[LDA] Hg6S2Se3Te (P3m1): average volume per atom = 27.6 Å³/atom
[r²SCAN] AlGaIn2O6 (P-6m2), (0001)-plane biaxial strain: -2.25%, cell clamped out of plane (remark: doubtful): hole effective mass (harmonic mean over directions) = 2.117 m0
[PBEsol] Pb4SnS5 (I4/mmm), on the lattice of Pb4SnSe5: calculated smallest valence-to-conduction band gap at the same k-point = 0.226 eV
[GFN1-xTB (tight binding)] WMoS2Se2 (P-6m2), +2% uniaxial strain along [1-100], other dimensions held: min. optical phonon freq. at Γ (imag. as negative) = 18.96 cm^-1
[r²SCAN] Bi2Se3, sheet: EA = 5.03 eV
[SCAN] NaAu2 (Fd-3m), at 2.5 GPa: DOS near EF (about ±0.2 eV) = 0.215 states/eV per atom
[PBEsol] beta-lithium sulfate: average volume per atom = 11.8 Å³/atom [measured: volume 11.70 Å³/atom (diffraction)]
[rSCAN] delta-hafnium dihydride: average volume per atom = 8.7 Å³/atom [measured: HfH2 (I4/mmm): volume 8.79 Å³/atom (diffraction)]
[HSE06@PBE] ordered Ge1.5Sn1.5N4 (P-6): calculated energy band gap = 1.97 eV
[PBE+D3(BJ)] Li2P3 (C2/m), at 3 GPa: average volume per atom = 16.8 Å³/atom
[PBEsol] L12 GaFe3: DOS near EF (about ±0.2 eV) = 0.517 states/eV per atom, ⟨vF⟩ = 2.614 10⁵ m/s, spin polarisation in the vicinity of the Fermi level = -10.69 %, largest on-site spin moment = 2.303 μ_B [measured: GaFe3 (Fm-3m): ordered moment 2.18 μB (for Fe, 298 K, site D)]
[PET-OMAD-S (machine-learned potential)] CSi3 (R3): formation energy per atom = 0.18 eV per atom
[SevenNet-l3i5 (machine-learned potential)] NbTi2CAs2 (P3m1) (remark: without LO-TO splitting): highest optical phonon frequency at Γ = 540 cm^-1
[PBE] ordered Na0.5Li0.5C (Imm2), (010) plane strained biaxially by +2%: lattice constant b = 5.052 angstrom, lattice parameter c = 6.093 angstrom, density = 1.412 g cm⁻³, mean NN distance = 1.822 angstrom, lattice strain Δd/d0 of the (010) planes = -0.889 %
[HSE06] tungsten ditelluride, nanosheet: calculated energy band gap = 1.73 eV
[Stillinger-Weber (force field)] CdHgSeTe (Pmm2), (010) plane strained biaxially by -1.5%: ΔE vs. the undeformed cell = 3.598 meV/atom, direction-averaged in-plane stress σip (positive for tension) = -1.256 GPa
[PBEsol] Re2Hf (P6_3/mmc) (remark: without LO-TO splitting): highest optical phonon frequency at Γ = 255 cm^-1
[PBE] GeHfO4 (Cmmm): conduction-band effective mass = 0.32 m0
[PET-OMat-S (machine-learned potential)] Al2InP3 (P3m1): average volume per atom = 22.6 Å³/atom
[r²SCAN] CuBa2La2O6 (I4/mmm) (remark: doubtful: it includes the strain energy of another functional's geometry): formation energy per atom = -2.79 eV per atom
[HSE06@PBE] OsMg2H6 (Fm-3m): calculated energy band gap = 4.58 eV
[rev-vdW-DF2] NiPt2CoSi4 (Pm), P = 1.5 GPa: calculated energy band gap = 0.00 eV
[PET-OMAD-S (machine-learned potential)] SiO2 (P6222), +1.2% biaxial strain in the (0001) plane: ΔE vs. the undeformed cell = 1.718 meV/atom, direction-averaged in-plane stress σip (positive for tension) = 1.656 GPa
[vdW-DF-C09] CaCu5-type LaCu5 (P6/mmm): DOS near EF (about ±0.2 eV) = 0.667 states/eV per atom